First-principles data

compound & space group & experimental value & functional & volume at 300 K with vibrations by a learned potential [Å³ per atom] \\
\hline
OsTe2 & Pa-3 & volume = 21.81 Å³/atom (diffraction) & a learned potential, at 300 K with vibrations, on a structure that the potential relaxed and DFT didn't & 21.88 \\